First-principles data

Sn2PbCaO6 (P4/mmm)
functional: SevenNet-0+D3(BJ) (machine-learned potential)
mean atomic volume: 13.5 Å^3/atom

Ag5PS4I2 (Amm2), under biaxial strain of +1% in the (001) plane
functional: DFT (PBEsol)
mean atomic volume: 23.0 Å^3/atom

ordered TiSi0.5Ge0.5 (Pmmm), -3% uniaxial strain parallel to [001]
functional: MACE-MPA-0 (machine-learned potential)
mean atomic volume: 15.2 Å^3/atom

HoMn3InSe6 (P1)
functional: DFT (PBE)
mean atomic volume: 27.7 Å^3/atom

AlYO3 (R32), pressure: 8 GPa
functional: DFT (PBE)
mean atomic volume: 11.1 Å^3/atom
experiment: AlYO3 (P63/mmc) at ambient pressure: volume 12.34 Å³/atom (diffraction)

InH3O3 (P63/m)
functional: DFT (PBE)
mean atomic volume: 9.7 Å^3/atom

bcc Mo
functional: RPBE
mean atomic volume: 16.0 Å^3/atom
experiment: volume 15.58 Å³/atom (diffraction)

SrPbTi2O6 (Fm-3m), +0.75% uniaxial strain along [111]
functional: PET-OMAD-S (machine-learned potential)
mean atomic volume: 12.0 Å^3/atom

ScPS4 (I-4)
functional: optB88-vdW
mean atomic volume: 23.3 Å^3/atom

CsCl-type AgMg
functional: AM05
mean atomic volume: 17.9 Å^3/atom
experiment: volume 16.85 Å³/atom (diffraction)

SnC7 (P-43m)
functional: DFT (PBE)
mean atomic volume: 8.1 Å^3/atom

B2 GaCo (Pm-3m)
functional: DFT (r2SCAN)
mean atomic volume: 11.5 Å^3/atom
experiment: volume 11.92 Å³/atom (diffraction)

ordered In0.75Ga0.25Se0.75S0.25 (P3m1), under biaxial strain of +3% in the (0001) plane
functional: PET-MAD-S 1.6+D3(BJ) (machine-learned potential)
mean atomic volume: 28.4 Å^3/atom

Pt2HgS3 (P-3m1)
functional: MACE-MPA-0 (machine-learned potential)
mean atomic volume: 20.4 Å^3/atom

Ni6Pt5Mn (P4/mmm)
functional: DFT (PBEsol)
mean atomic volume: 12.6 Å^3/atom

ordered Mg0.25Cd0.25Zn0.5O (P3m1)
functional: MACE-MPA-0 (machine-learned potential)
mean atomic volume: 13.4 Å^3/atom